Formula & Space group & Case & Method & Remark & Result & observed \\
\hline
Sr2Au4ZnSi3 & P-4m2 & - & N12 & - & electronic DOS in a window of about ±0.4 eV centered on the Fermi energy 0.389 states/eV per atom & - \\
Ru-Pt-Ni compound Ru₃PtNi₂ & Pmma & - & r2SCAN meta-GGA & - & electronic DOS in a window of about ±0.4 eV centered on the Fermi energy 1.385 states/eV per atom & - \\
Zr₂Hf₆CN₇ & Pmmm & - & r2SCAN+SOC & - & electronic DOS in a window of about ±0.4 eV centered on the Fermi energy 0.268 states/eV per atom & - \\
Y-Ir-Rh compound Y₂IrRh & Fm3̄m & Ir-site Pt, 1/8 substitution & optB88-vdW & - & electronic DOS in a window of about ±0.4 eV centered on the Fermi energy 0.420 states/eV per atom & - \\
Mg2Co2Ge & C2/m & - & DFT-LDA & - & electronic DOS in a window of about ±0.4 eV centered on the Fermi energy 0.647 states/eV per atom; spin polarization around the Fermi energy 1.69 %; highest spin moment of any atom 0.220 μ_B & - \\
Ni-Al compound NiAl₈ & I4/mmm & neutral antisite Ni on the Al sublattice (next to 11 Al and 1 Ni), 27-atom host supercell & vdW-DF-cx & - & electronic DOS in a window of about ±0.4 eV centered on the Fermi energy 0.435 states/eV per atom & - \\
Pd4Ga3Ge & R3 & neutral Pd vacancy (next to 5 Ga, 2 Ge and 6 Pd), 32-atom cell & HISS & - & electronic DOS in a window of about ±0.4 eV centered on the Fermi energy 0.174 states/eV per atom & - \\
magnesium hafnium nitride (MgHf₃N) & Cmcm & - & HSE06 hybrid DFT & - & electronic DOS in a window of about ±0.4 eV centered on the Fermi energy 0.439 states/eV per atom & - \\
tantalum niobium tungsten sulfide (TaNb₂WS₈) & Imm2 & neutral Nb vacancy, 24-atom host supercell & DFT-LDA & - & electronic DOS in a window of about ±0.4 eV centered on the Fermi energy 0.487 states/eV per atom & - \\
Ba5V5O14 & P-3m1 & As substituting for O (2-fold site), 1 in 14 & r2SCAN+D3(BJ)-ATM & doubtful: the run may have ended in a false, metastable or unconverged electronic or spin state & electronic DOS in a window of about ±0.4 eV centered on the Fermi energy 0.228 states/eV per atom; spin polarization around the Fermi energy 97.39 % & - \\
vanadium silicide (VSi₂) & I4/mmm & Si-site Sn, 1/18 substitution & GGA-PBEsol & - & electronic DOS in a window of about ±0.4 eV centered on the Fermi energy 0.440 states/eV per atom & - \\
Ta-Rh compound TaRh & P4/nmm & Ta-site Hf, 1/16 substitution & GGA-PBEsol & - & electronic DOS in a window of about ±0.4 eV centered on the Fermi energy 0.856 states/eV per atom & - \\
tantalum vanadium germanide (Ta₅V₅Ge₆) & Amm2 & - & r2SCAN meta-GGA & - & electronic DOS in a window of about ±0.4 eV centered on the Fermi energy 0.592 states/eV per atom & - \\
molybdenum boride (MoB) & C2/c & Mo-site Mg, 1/14 substitution & GGA-PBEsol & - & electronic DOS in a window of about ±0.4 eV centered on the Fermi energy 0.412 states/eV per atom & - \\
Sc-Ta-Fe compound ScTaFe₄ & F4̄3m & - & r2SCAN-L & - & electronic DOS in a window of about ±0.4 eV centered on the Fermi energy 0.717 states/eV per atom; spin polarization around the Fermi energy -1.42 %; highest spin moment of any atom 2.065 μ_B & ScTaFe4 (alloy, P63/mmc): ordered moment 0.32 μB (for Fe, 1.5 K, neutron powder diffraction) \\
Mg-La-Pt-Cu compound Mg₄La₂PtCu & Amm2 & neutral antisite La on the Mg sublattice (next to 2 Cu, 5 La, 4 Mg and 1 Pt), 32-atom host supercell & r2SCAN meta-GGA & - & electronic DOS in a window of about ±0.4 eV centered on the Fermi energy 0.623 states/eV per atom & - \\